First-principles data

Task: estimate the GGA-PBEsol result for a germanium dopant on an indium site (GeIn) in Ga2InN3 in P3m1 (1-in-4 replacement).
Answer: substitution energy -0.3 eV

Task: estimate the SevenNet-l3i5 (machine-learned potential) result for InCu3O2 in R-3m.
Answer: lowest optical phonon at the zone centre (negative if imaginary) 44.73 cm⁻¹

Q: What does PBE+D3 give for ordered Cd0.5Zn0.5Te0.25Se0.75 in Fmm2 (remark: doubtful: it includes the strain energy of another functional's geometry)?
A: The energy of mixing from CdZnTe2 and CdZnSe2 in the P-4m2 structure is 9.093 meV/atom.

Task: estimate the GGA-PBE result for the zincblende AlAs (110) surface in F-43m (12.2 Å slab).
Answer: mean distance to the nearest neighbour 2.465 Å, distance between the film's outermost nuclei 10.61 Å and shortest distance between two atoms 2.448 Å

Task: estimate the revPBE result for rock-salt TaC in Fm-3m.
Answer: density of states within about 0.4 eV of the Fermi level 0.318 states/eV per atom

Task: estimate the r2SCAN meta-GGA result for the A-type Y2O3 (0001) surface in P-3m1 (11.8 Å slab) (remark: doubtful: it includes the strain energy of another functional's geometry).
Answer: surface energy 0.9 J/m2
When Y2O3 (cubic, Ia-3) is measured, the mean surface energy is 1.66 J/m² (surface enthalpy).

Task: estimate the GGA-PBE result for Ba2LaCu2TaO8 in P4/mmm.
Answer: lattice constant a 4.005 Å and lattice constant c 12.25 Å
As measured, it has a = 3.967, c = 12.052 Å (diffraction).

Q: What does r2SCAN meta-GGA give for Nb6BiSb in Pm-3?
A: The density of states within about 0.4 eV of the Fermi level is 0.484 states/eV per atom.

Q: What does GGA-PBE give for the (110) surface of InN in F-43m (5.3 Å film)?
A: The surface energy is 1.3 J/m2.

Task: estimate the GGA-PBE result for a chlorine dopant on a sulfur site (ClS) (site 2 of 6) in Mg2Pb3SnS6 in P3m1 (1-in-18 replacement).
Answer: lattice constant a 3.992 Å, lattice constant c 20.64 Å, mean distance from the doped site to its 6 nearest neighbours 3.111 Å and change in volume per atom 0.490 %

Task: estimate the GGA-PBE result for the ordered Ti0.5Zr0.5C (110) surface in P4/mmm (15.9 Å slab).
Answer: work function 4.1 eV

Q: What does GGA-PBE give for HfSiC2 in R3m?
A: The lattice constant a is 3.316 Å and the lattice constant c is 16.82 Å.